Computed values

In3Al5 in P2/m
functional: PBEsol+D3
remark: doubtful: the cells may differ in a second way, such as a distortion that only some of them made, so their differences needn't come from the stated change
density of electronic states g(E) within roughly 0.2 eV on either side of the Fermi level: 0.396 states/eV per atom

orthorhombic PtSi in Pnma
functional: PBEsol
remark: doubtful: it includes the strain energy of another functional's geometry
enthalpy of formation: -0.7 eV atom⁻¹
experimental value: formation enthalpy = -120 kJ/mol (298.15 K)

Cu2GePBi in P4mm
functional: WC
density of electronic states g(E) within roughly 0.2 eV on either side of the Fermi level: 0.338 states/eV per atom

ZnSiN2 in P3m1
functional: optB88-vdW
remark: without LO-TO splitting
highest Γ-point phonon frequency: 988 cm⁻¹